First-principles data

* delafossite AgInO2 (R-3m), Zn substituting for In, 1 in 7: DFT-r2SCAN lattice constant a 3.253 Å, lattice constant c 18.84 Å, mean distance from the doped site to its 6 nearest neighbours 2.127 Å, change in volume per atom -2.484 %
* ZrHfS2Se2 (P2/m), point defect P_Se (next to 3 Zr), substitution level 1/8: r2SCAN+D3(BJ) lattice constant a 6.408 Å, lattice constant b 3.701 Å, lattice constant c 11.95 Å, mean distance from the doped site to its 3 nearest neighbours 2.561 Å, change in volume per atom -1.893 %
* YbCeSe3 (Cmcm): DFT-PBEsol lattice constant a 3.978 Å, lattice constant b 13.15 Å, lattice constant c 9.614 Å, density 7.263 g/cm³, mean distance to the nearest neighbour 2.796 Å, shortest distance between two atoms 2.724 Å; vs expt.: a = 4.023, b = 13.065, c = 9.885 Å (on the paper's own axes)
* baddeleyite titanium(IV) oxide, point defect Ge_O (3-fold site), with 6.25% germanium: DFT-r2SCAN lattice constant a 5.046 Å, lattice constant b 4.936 Å, lattice constant c 5.052 Å, mean distance from the doped site to its 3 nearest neighbours 2.047 Å, change in volume per atom 6.126 %
* wolframite-type magnesium molybdate (P2/c), point defect In_Mg, substitution level 1/4: DFT-r2SCAN lattice constant a 4.733 Å, lattice constant b 5.721 Å, lattice constant c 4.949 Å, mean distance from the doped site to its 6 nearest neighbours 2.157 Å, change in volume per atom 2.828 %
* LiH3O2 (C2/m), point defect P_O (3-fold site), substitution level 1/16: r2SCAN+D3(BJ) lattice constant a 7.626 Å, lattice constant b 8.198 Å, lattice constant c 3.189 Å, mean distance from the doped site to its nearest neighbour 1.406 Å, change in volume per atom 7.528 %
* Sr4SSe3 (P2/c): DFT-HSE06 lattice constant a 7.610 Å, lattice constant b 8.788 Å, lattice constant c 7.607 Å, density 4.290 g/cm³, mean distance to the nearest neighbour 3.076 Å, β of the conventional cell 109.5 °
* La2PbI2 (R-3m): r2SCAN+D3(BJ) lattice constant a 4.650 Å, lattice constant c 32.58 Å